Simulation summary

At the HSE06 level, ordered La2Cu4As2.5P0.5 in No. 5 (remark: doubtful: it includes the strain energy of another functional's geometry) shows a formation energy referenced to the I-4m2 phases of La2Cu4P3 and La2Cu4As3 of 5.545 meV atom⁻¹.

At the HSE06 level, a neutral vacant gallium site in GaSb in No. 166 (28-atom cell, Ga-rich) (remark: doubtful: it includes the strain energy of another functional's geometry) shows a defect formation energy of 2.13 eV.

At the r2SCAN+D3(BJ)-ATM level, a neutral vacant cesium site in TlNaCs2F6 in No. 225 (40-atom cell) shows a net spin magnetisation per cell of 1 Bohr magnetons and a maximum site-projected spin moment of 0.042 Bohr magnetons.

At the r2SCAN+D3(BJ) level, a neutral S vacancy (site 2 of 4) in Ta2WVS8 in Imm2 (24-atom cell) shows a density of states within about 0.4 eV of the Fermi energy of 0.494 states/eV per atom.

At the PBEsol level, oxygen replacing nitrogen in Hf4BN2 in No. 63 (1 in 12) shows a density of states within about 0.4 eV of the Fermi energy of 0.372 states/eV per atom.

At the r2SCAN+D3(BJ) level, an isolated sheet of AlTe in No. 12 (1 layer) shows a calculated Eg^dir of 2.260 eV.

At the PBEsol level, VP in I41md shows a mean atomic volume of 12.9 A^3/atom. When VP (P63/mmc) is measured, the volume is 13.62 Å³/atom (diffraction).

According to r2SCAN, arsenic replacing sulfur (next to 4 Zn) in Zn4Mg3S2Se5 in No. 160 (1 in 6) has a substitution energy of 2.42 eV.

According to HISS, the (010) surface plane of Ba2Se3 in No. 2 (9.8 Å film) has an ionization potential (IP) of 4.49 eV.

According to r2SCAN, Ni2Co5Ru3 in No. 8 has a net magnetic moment μ of 1.03 μ_B/atom.

According to r2SCAN, the (110) surface plane of RuV2Ta in No. 216 (8.6 Å film) has a density of states within about 0.2 eV of the Fermi energy of 1.017 states/eV per atom.

According to HSE12s, an isolated sheet of PtTaS2Se2 in No. 8 (4 layers) has a density of states within about 0.2 eV of the Fermi energy of 0.501 states/eV per atom.

According to HSE06, the (100) surface plane of Zn2Ag2Ca in No. 139 (6.2 Å film) (remark: doubtful: it includes the strain energy of another functional's geometry) has a surface energy σ of 0.76 J m⁻².

At the LDA level, selenium replacing antimony in CdSrSbBr in No. 166 (1 in 8) (remark: doubtful) shows a net spin magnetisation per cell of 0.417 Bohr magnetons and a maximum site-projected spin moment of 0.047 Bohr magnetons.

According to PBEsol, sulfur replacing phosphorus (site 1 of 3) in ordered Ga0.4Al0.6P in No. 119 (1 in 25) (remark: doubtful) has a substitution energy of 0.08 eV.

According to HISS+SOC, the (101) surface of Ba4SnP in P4/mmm (4.6 Å film) has a work function of 1.99 eV.

According to LDA, phosphorus replacing sulfur (site 1 of 2) in AsS in No. 19 (1 in 16) (remark: doubtful: it includes the strain energy of another functional's geometry) has a substitution energy of 1.65 eV.

At the HISS level, niobium replacing zirconium in ZrYN2 in No. 166 (1 in 7) shows a density of states within about 0.4 eV of the Fermi energy of 0.164 states/eV per atom.

At the LDA level, the (11-20) surface plane of Ga2Cu2ScMg in No. 164 (6.4 Å film) shows a work function of 4.56 eV.

At the PBEsol level, ordered Ba0.25Sr0.75O in No. 38 shows a calculated energy gap of 2.00 eV.

At the LDA level, antimony replacing iridium in Cu3Au-type Ir3Nb (1 in 24) shows a density of states within about 0.4 eV of the Fermi energy of 0.434 states/eV per atom.

According to r2SCAN, Bi2Si2O7 in C2/m has a formation enthalpy of -2.24 eV per atom.

At the PBEsol level, a neutral vacant titanium site in Co2RhTi in No. 123 (32-atom cell, from the pure elements) (remark: doubtful: the cells may be in different spin or electronic states, so their differences needn't come from the stated change) shows a defect formation energy of 4.61 eV.

At the r2SCAN+D3(BJ)-ATM level, boron replacing carbon (next to 5 Al) in Zr2Al4C5 in No. 166 (1 in 15) shows a substitution energy of 2.52 eV.

At the PBEsol level, Ga substituting for Cu (site 3 of 3) in Pt2Cu5Zn in Pbam (1 in 20) shows an a-axis lattice constant of 5.242 angstrom, a b-axis length of 10.48 angstrom, a c-axis length of 3.664 angstrom, an average distance from the impurity site to the 12 nearest atoms of 2.627 angstrom and a ΔV_atom/V_atom of 0.618 %.

According to vdW-DF3-opt1, the (100) surface plane of BiPd2Ca2 in No. 15 (19.4 Å film) has a work function of 3.12 eV.

At the HISS level, the (001) surface plane of TiHf2O6 in No. 136 (18.7 Å film) shows a calculated energy gap of 4.77 eV.

According to SevenNet-0 (machine-learned potential), AlMg3Sr4 in No. 123 has a G_Hill of 8.27 GPa, a Hill-averaged Young's modulus of 21.87 GPa, an elastic stiffness constant C11 of 25.99 GPa, an elastic stiffness constant C12 of 18.04 GPa, an elastic stiffness constant C13 of 18.00 GPa and an elastic stiffness constant C33 of 24.31 GPa.

According to LDA, AsP3 in No. 146 has a mean atomic volume of 19.0 A^3/atom.

At the HSE06 level, a neutral vacant magnesium site (next to 6 Ag and 8 Mg) in Ag3Mg4 in No. 148 (28-atom cell) shows a density of states within about 0.4 eV of the Fermi energy of 0.282 states/eV per atom.

At the PBEsol level, FeMo2Ta3 in No. 123 shows a density of states within about 0.2 eV of the Fermi energy of 0.676 states/eV per atom, a spin polarization ratio near the Fermi energy of 16.32 % and a maximum site-projected spin moment of 0.956 Bohr magnetons.

At the PBEsol level, palladium replacing copper (site 3 of 3) in AlCu4Ti3 in No. 25 (1 in 16) shows a density of states within about 0.4 eV of the Fermi energy of 0.692 states/eV per atom.